Ba3MnTa2O9 (P-3m1): theory against experiment

Lattice constant c. Calculations give 7.232 Å with PBE+U. Measurements give 7.156 Å (hexagonal perovskite, ceramic, 298 K).

Lattice constant a. Calculations give 5.873 Å with PBE+U. Measurements give 5.823 Å (300 K, powder X-ray diffraction) and 5.814 Å (hexagonal perovskite, ceramic, 298 K).

Density. Calculations give 7.66 g/cm³ with r²SCAN+U and 7.68 g/cm³ with DFT (r2SCAN). Experiment gives 7.709 g/cm³ (perovskite, theoretical density from lattice constants).

Static dielectric constant. Calculations give 36.6 with r²SCAN+U and HSE06. Measurements give 22 (perovskite, ceramic, annealed in N2, at 11.4 GHz) and 27 (complex perovskite, ceramic, at microwave frequency).